Calculated properties

compound & symmetry & system & functional & cell volume per atom [Å3/atom] & experimental value \\
\hline
rhombohedral Ba2LaTaO6 & R-3 & - & PBEsol & 16.0 & - \\
SnGe3 & P3m1 & - & LDA & 24.5 & - \\
fcc copper & - & - & PBEsol & 11.3 & volume 11.50 Å³/atom (diffraction) \\
monoclinic Al5InGa2Sb2As6 & Pm & -2% strain applied along the [010] axis & MACE-MPA-0 (machine-learned potential) & 25.4 & - \\